{"compound": "cubic Fe", "space_group": "Fm-3m", "experimental value": "Fe (Im-3m): bulk modulus = 168 GPa (293 K)", "method": "RPBE", "remark": "doubtful", "incompressibility [GPa]": 265}
{"compound": "Zn2GaAl3O8", "space_group": "R-3m", "method": "MACE-MPA-0 (machine-learned potential)", "incompressibility [GPa]": 184}
{"compound": "tetragonal Ca3Ru2O7", "space_group": "I4/mmm", "method": "SevenNet-0 (machine-learned potential)", "incompressibility [GPa]": 152}
{"compound": "monoclinic Ta2Mo2CN3", "space_group": "C2/m", "method": "MACE-MPA-0 (machine-learned potential)", "remark": "doubtful: it relaxed to a cell whose proportions differ from the given one's by over 8%", "incompressibility [GPa]": 285}
{"compound": "Li2AgAl", "space_group": "F-43m", "method": "GGA-PBEsol", "incompressibility [GPa]": 56}
{"compound": "TlScTe2", "space_group": "R-3m", "method": "GGA-PBE", "incompressibility [GPa]": 33}
{"compound": "hexagonal Ni7Al2Sn2", "space_group": "P-6m2", "method": "PET-OMat-S (machine-learned potential)", "incompressibility [GPa]": 144}
{"compound": "orthorhombic FeAuNi2", "space_group": "Pmma", "method": "PET-OMat-S (machine-learned potential)", "incompressibility [GPa]": 159}
{"compound": "Fe4Pt", "space_group": "I4/mmm", "method": "EAM (force field)", "incompressibility [GPa]": 210}
{"compound": "Cd2SeTe", "space_group": "P3m1", "method": "Stillinger-Weber (force field)", "incompressibility [GPa]": 47}
{"compound": "cubic KLaTi2O6", "space_group": "Fm-3m", "method": "GGA-PBEsol", "incompressibility [GPa]": 193}
{"compound": "hexagonal VNb2CN2", "space_group": "P-6m2", "method": "MACE-MPA-0 (machine-learned potential)", "incompressibility [GPa]": 286}
{"compound": "B1 MgS", "experimental value": "bulk modulus = 78.9 GPa (powder, high-pressure equation of state)", "method": "MACE-MPA-0 (machine-learned potential)", "incompressibility [GPa]": 75}
{"compound": "cubic TaNbV4", "space_group": "F-43m", "method": "SevenNet-0 (machine-learned potential)", "incompressibility [GPa]": 208}
{"compound": "tetragonal LiAg2Al", "space_group": "P4/mmm", "method": "BLYP", "incompressibility [GPa]": 59}
{"compound": "ZrSiC2", "space_group": "P63mc", "method": "GGA-PBE", "incompressibility [GPa]": 157}
{"compound": "ZnSe", "experimental value": "bulk modulus = 60 GPa (zincblende)", "method": "LDA", "incompressibility [GPa]": 72}
{"compound": "tetragonal ZrHfC2", "space_group": "P4/mmm", "method": "PET-OMAD-S (machine-learned potential)", "incompressibility [GPa]": 224}
{"compound": "tetragonal Ba3HfSn2O9", "space_group": "P4/mmm", "method": "MACE-MPA-0 (machine-learned potential)", "incompressibility [GPa]": 141}
{"compound": "rhombohedral Mn2CO", "space_group": "R-3m", "method": "PET-OMat-S (machine-learned potential)", "incompressibility [GPa]": 112}
{"compound": "trigonal InGaSb2", "space_group": "P3m1", "method": "LDA", "incompressibility [GPa]": 50}
{"compound": "cubic CsRbSnI6", "space_group": "F-43m", "method": "GGA-PBE", "incompressibility [GPa]": 8}
{"compound": "GaN", "experimental value": "bulk modulus = 200 GPa (recommended rounded value)", "method": "GGA-PBEsol", "incompressibility [GPa]": 193}
{"compound": "hexagonal Li8SnO6", "space_group": "P63cm", "method": "LDA", "incompressibility [GPa]": 82}